rVV10 gives a plutonium diantimonide(110) slab (Cmce) (8.6 Å film) (remark: doubtful: it includes the strain energy of another functional's geometry) a specific surface energy of 0.66 J m⁻².

In the lab, undoped ScVO4 (I41/amd) shows an optical gap of 3.49 eV (77 K, lowest band of the luminescence excitation spectrum). HSE06 predicts that an iridium atom occupying a vanadium lattice site in scandium vanadate (C2/c) (1 in 4) has a calculated maximum gap around the Fermi energy of 1.657 eV, a calculated energy gap between occupied and unoccupied states of 1.657 eV, a total magnetic moment per cell of 2 Bohr magnetons and a largest local magnetic moment (spin contribution) of 1.165 Bohr magnetons.

LDA gives Pb2Sn2S3Se (R-3m) a lowest optical-branch frequency at the BZ center (negative for an imaginary mode) of 30.67 cm-1.

PBEsol predicts that the (110) surface of Fe3AlSi2 (P4/mmm) (5.8 Å film) has a density of states within about 0.2 eV of the Fermi energy of 1.000 states/eV per atom, a spin polarization near the Fermi level of -43.89 % and a largest local magnetic moment (spin contribution) of 0.855 Bohr magnetons.

HSE06 gives C2 O6 Ti1 (P2_1/c) a calculated maximum gap around the Fermi energy of 3.473 eV and a calculated energy gap between occupied and unoccupied states of 3.473 eV.

r2SCAN+SOC gives a neutral tin-on-germanium antisite (4-fold site) in Ge3 La2 Sn1 Zn4 (P-4m2) (30-atom cell) a density of states within about 0.4 eV of the Fermi energy of 0.376 states/eV per atom.

PBEsol+D3 predicts that a silver atom occupying a magnesium lattice site in Cd3 Mg1 S2 Se2 (R3m) (1 in 4) (remark: doubtful: the moment doesn't fit the electron count, so bands are partly filled on this k-mesh) has a total magnetic moment per cell of 0.518 Bohr magnetons and a largest local magnetic moment (spin contribution) of 0.135 Bohr magnetons.

r2SCAN gives a neutral Al vacancy (site 6 of 6) in RuNiCu4Al6 (P4mm) (48-atom cell) an average outward breathing displacement of the defect's nearest neighbours of -0.023 Å and a maximum host-atom displacement Δr_max of 0.174 Å.

r2SCAN gives a Ge2 Nb2 Ta1(100) slab (P4/mbm) (3.4 Å film) a WF of 4.34 eV.

HSE06 predicts that the (11-20) surface of Co4NiCu (P3m1) (6.1 Å film) has a calculated band gap Eg of 0.00 eV.

WC gives Ge substituting for B in Li2BF5 (Fddd) (1 in 4) a calculated maximum gap around the Fermi energy of 4.343 eV and a calculated energy gap between occupied and unoccupied states of 1.000 eV.

PBEsol+DMFT predicts that a mercury atom occupying a gallium lattice site in D03 Fe3Ga (12.5% Hg) has a largest paramagnetic-state d-shell local moment at long times of 2.302 Bohr magnetons and a largest unscreened (instantaneous) d-shell local moment of 2.592 Bohr magnetons.

r2SCAN+SOC gives an Ag1 Pd5 Sc4(110) slab (P4/mmm) (9.3 Å film) (remark: doubtful) a density of states within about 0.2 eV of the Fermi energy of 0.490 states/eV per atom.

LDA predicts that a nanosheet of ditungsten trinitride has a density of states within about 0.4 eV of the Fermi energy of 0.417 states/eV per atom.

PBEsol gives a neutral oxygen interstitial in Al1 Au2 Sr2 (Fdd2) (30-atom cell, from the pure elements) a formation energy E_f of -4.72 eV.

HSE06 gives a neutral cadmium-on-zinc antisite (site 1 of 2) in Cd1 Hg3 S6 Zn2 (Cm) (36-atom cell, from the pure elements) (remark: doubtful: it includes the strain energy of another functional's geometry) a formation energy E_f of 0.34 eV.

r2SCAN+D3(BJ)-ATM predicts that a neutral iodine monovacancy in Cs2 I4 Te1 (I4/mmm) (28-atom cell, from the pure elements) (remark: doubtful: it includes the strain energy of another functional's geometry) has a formation energy E_f of 1.89 eV.

LDA predicts that a neutral tungsten monovacancy in Hf1 W1 Zn4 (F-43m) (24-atom cell, from the pure elements) (remark: doubtful: it includes the strain energy of another functional's geometry) has a formation energy E_f of 1.34 eV.

N12 predicts that Sc1 Y2 Zn1 (P4mm) has a density of states within about 0.4 eV of the Fermi energy of 1.299 states/eV per atom.

BLYP gives a Hf5 N4(100) slab (I4/m) (7.1 Å film) (remark: doubtful: it includes the strain energy of another functional's geometry) a specific surface energy of 1.75 J m⁻².

LDA gives a tungsten atom occupying a tin lattice site in kesterite CZTSe (I-4) (1 in 5) a total magnetic moment per cell of 1.926 Bohr magnetons and a largest local magnetic moment (spin contribution) of 1.237 Bohr magnetons.

r2SCAN predicts that Ba1 Mn1 S4 Y1 (P2_1/m) has an a-axis lattice constant of 6.624 Å, a lattice parameter b of 6.291 Å and a unit-cell parameter c of 8.560 Å.

PET-OMat-S (machine-learned potential) predicts that an Al5 Ni2 Pt2 Ru1(110) slab (P4mm) (8.5 Å film) has a specific surface energy of 1.38 J m⁻².

r2SCAN predicts that an yttrium atom occupying a scandium lattice site in La1 Lu1 O6 Sc2 (Imm2) (1 in 6) has an a-axis lattice constant of 5.728 Å, a lattice parameter b of 8.170 Å, a unit-cell parameter c of 5.610 Å, an avg. dopant–NN distance (6 neighbors) of 2.213 Å and a relative change in volume per atom of 2.728 %.

PBEsol gives a Ga1 In1 S2(010) slab (P2_1/m) (11.0 Å film) a valence band maximum below the vacuum level of 4.89 eV.

rev-vdW-DF2 gives a neutral Ga vacancy (site 3 of 3) in InGa5As6 (P-4m2) (24-atom cell, from the pure elements) (remark: doubtful: it includes the strain energy of another functional's geometry) a formation energy E_f of 2.54 eV.

HSE06 predicts that a Mo3 Nb2 W6(110) slab (C2/m) (4.4 Å film) (remark: doubtful: it includes the strain energy of another functional's geometry) has a specific surface energy of 3.37 J m⁻².

LDA predicts that a (110)-cut slab of Al5 Co1 Cu1 Pt1 (about 8 Å thick, with In for the outermost Al) has a density of states within about 0.2 eV of the Fermi energy of 0.454 states/eV per atom.

sX-LDA predicts that lead zirconate (P2_1/c) has a calculated Eg^dir of 3.779 eV.

PBEsol gives a Ni7 Zr2(001) slab (C2/m) (17.9 Å film) a specific surface energy of 2.43 J m⁻².

MACE-MPA-0 (machine-learned potential) gives an oxygen atom occupying a nitrogen lattice site (site 1 of 2) in Al1 N3 Zr4 (P6_3/mmc) (1 in 18) a substitution energy of -1.74 eV.

r2SCAN gives a B2 VTc(110) slab (10.6 Å film) a density of states within about 0.2 eV of the Fermi energy of 0.656 states/eV per atom.